DFT results

Task: estimate the PBE result for AlGaP2 (space group P-4m2) (-0.75% uniaxial strain along [110]).
Answer: volume 20.8 Å³/atom

Task: estimate the rSCAN result for the tungsten rhenium sulfide WReS4 (space group P-6m2, hexagonal) (P = 2 GPa).
Answer: density of states within about 0.2 eV of the Fermi level 0.568 states/eV per atom

Q: What does MACE-MPA-0 (machine-learned potential) give for AgAlSn2O6 (space group P4/mmm) (remark: without LO-TO splitting)?
A: The top optical phonon is 772 cm-1.

Q: What does GFN1-xTB (tight binding) give for ordered Si2.5Ge0.5N4 (space group Pm, monoclinic) (ε_[100] = -0.75%, uniaxial)?
A: The mean electron mass is 0.70 m_e.

Q: What does PBE give for SiCu3 (space group Pm-3m)?
A: The volume is 12.2 Å³/atom.

Q: What does PET-OMAD-S (machine-learned potential) give for Mg2AsI (space group R3m) (-3% biaxial strain in the (0001) plane)?
A: The volume is 30.1 Å³/atom.

Task: estimate the PBEsol result for LaB2O4Cl (space group P-1, triclinic) (P = 8 GPa).
Answer: volume 12.1 Å³/atom
Experimentally, LaB2O4Cl (P-1) at ambient pressure has a volume of 13.53 Å³/atom (diffraction).

Q: What does PBEsol give for ordered Cd0.5Hg0.5Te (space group P4/mmm, tetragonal)?
A: The volume is 27.1 Å³/atom.

Q: What does PET-OMat-S (machine-learned potential) give for Zr3Si3P8 (space group P-6) (at 10 GPa)?
A: The volume is 17.2 Å³/atom.

Q: What does r2SCAN give for Rb6Mn2O5 (space group C2/m)?
A: The largest spin moment on one atom is 4.250 μB.

Q: What does PBE give for Zn2Mn2SeTe3 (space group P3m1) (on the lattice of Cd2Mn2SeTe3)?
A: The mean distance to the nearest neighbour is 2.735 Å and the mean distance from the Zn site to its first shell of neighbours is 3.023 Å.

Task: estimate the PET-OMat-S+D3(BJ) (machine-learned potential) result for trigonal Te (space group P3_121, trigonal) (ε_[1-100] = -1.5%, uniaxial).
Answer: lowest optical phonon at the zone centre (negative if imaginary) 81.19 cm⁻¹

Q: What does optB88-vdW give for AgAl5Te8 (space group F-43m) (remark: doubtful)?
A: The density of states within about 0.4 eV of the Fermi level is 0.089 states/eV per atom.

Q: What does PBEsol give for the Ni-Cu-Zn compound NiCu2Zn (space group P4/mmm, tetragonal)?
A: The lattice constant a is 3.538 Å, the lattice constant c is 3.641 Å, the density is 9.150 g/cm³ and the mean distance to the nearest neighbour is 2.502 Å.
In experiments on NiCu2Zn (P4/mmm), a = 3.635, c = 3.635 Å.

Q: What does PBEsol give for the lithium gallium sulfide LiGaS2 (space group R3m, rhombohedral)?
A: The density is 2.977 g/cm³, the mean distance to the nearest neighbour is 2.243 Å, the lattice constant a is 3.768 Å, the lattice constant c is 19.16 Å and the mean distance from the S site to its 4 nearest neighbours is 2.341 Å.
As measured, LiGaS2 (Pna21) has a density of 2.94 g/cm³ (calculated X-ray density).

Task: estimate the LDA result for VFeSb (space group F-43m) (on the lattice of NbFeSb).
Answer: calculated smallest direct gap 0.762 eV

Q: What does SevenNet-0 (machine-learned potential) give for the cerium zirconium sulfide Ce2ZrS6 (space group P-3m1, trigonal) (remark: without LO-TO splitting)?
A: The top optical phonon is 263 cm-1.

Q: What does r²SCAN+rVV10 give for the strontium hafnium bismuth antimonide SrHfBi2Sb4 (space group P4/mmm, tetragonal) (P = 4 GPa) (remark: doubtful: the k-mesh, or the interpolation on it, may be too coarse)?
A: The density of states at the Fermi level is 0.673 states/eV per atom.

Task: estimate the PBE result for K4AgAlSn2 (space group C2/m) (remark: doubtful: the gap is so narrow that the bands may be inverted).
Answer: mean electron mass 0.32 m_e

Task: estimate the PBE result for ordered PbHf0.5Ti0.5O3 (space group P4mm, tetragonal) (relaxed from the Cm phase).
Answer: energy of formation -2.46 eV/atom

Task: estimate the MACE-MPA-0 (machine-learned potential) result for InAlO3 (space group Pm-3m) (at 9 GPa).
Answer: volume 9.8 Å³/atom

Task: estimate the PBEsol result for the Be-Mn-Zn compound Be4MnZn (space group F-43m, cubic).
Answer: net moment 0.45 μB/atom

Q: What does PBEsol give for SiO2 (space group C2/c) (-0.8% uniaxial strain along [001])?
A: The lattice constant a is 8.918 Å, the lattice constant b is 4.931 Å, the lattice constant c is 8.812 Å, the density is 2.225 g/cm³, the mean distance to the nearest neighbour is 1.615 Å and the shortest distance from Si to its first shell of neighbours is 1.609 Å.
Measurements on unstrained SiO2 (phase not stated) find a density of 2.65 g/cm³ (crystalline).

Q: What does r2SCAN give for BaCaTi2O6 (space group Cm) (on the lattice of BaSrTi2O6)?
A: The mean distance to the nearest neighbour is 2.030 Å and the mean distance from the Ca site to its 12 nearest neighbours is 2.766 Å.

Task: estimate the SevenNet-l3i5 (machine-learned potential) result for the niobium zirconium oxide Nb3ZrO8 (space group Cmmm, orthorhombic).
Answer: shear modulus (Hill average) 52.79 GPa, Young's modulus (Hill average) 147.8 GPa, Poisson's ratio (Hill average) 0.400, longitudinal speed of sound in a polycrystal 7.049 km/s, transverse speed of sound in a polycrystal 2.882 km/s and elastic Debye temperature 438.9 K

Q: What does TPSS give for the tantalum oxide Ta2O5 (space group Pbam, orthorhombic) (remark: doubtful: it includes the strain energy of another functional's geometry)?
A: The energy relative to the Pmmn structure is 78.81 meV/atom.

Q: What does PBEsol give for Mn3PtN (space group P-4m2) (-1.2% biaxial strain in the (001) plane)?
A: The strain normal to the (001) plane is 0.797 %.

Q: What does PET-MAD-S 1.6 (machine-learned potential) give for Zn2GeGa5 (space group P3m1, trigonal)?
A: The energy of formation is 0.09 eV/atom.

Q: What does TPSS give for the chromium tantalum nitride CrTaN2 (space group P4/mmm, tetragonal) (ferromagnetic (110) planes stacked antiferromagnetically) (remark: doubtful: it includes the strain energy of another functional's geometry)?
A: The energy relative to the ferromagnetic start is -24.71 meV per Cr atom.

Q: What does CHGNet 0.3.0 (machine-learned potential) give for Fe2Se3O9 (space group P6_3/m, hexagonal) (ε = +3% along [0001], all other strain components zero) (remark: not the ground state)?
A: The energy relative to the unstrained cell is 3.060 meV/atom and the uniaxial stress, positive in tension is 2.010 GPa.

Task: estimate the HSE06 result for a sheet of In3GaTe4.
Answer: calculated smallest direct gap 1.980 eV

Task: estimate the PBE0+D3(BJ)+SOC result for WZ InP.
Answer: calculated smallest direct gap 2.166 eV
As measured, InP (P63mc) has a band gap of 1.42 eV (nanostructure, 300 K, photoluminescence).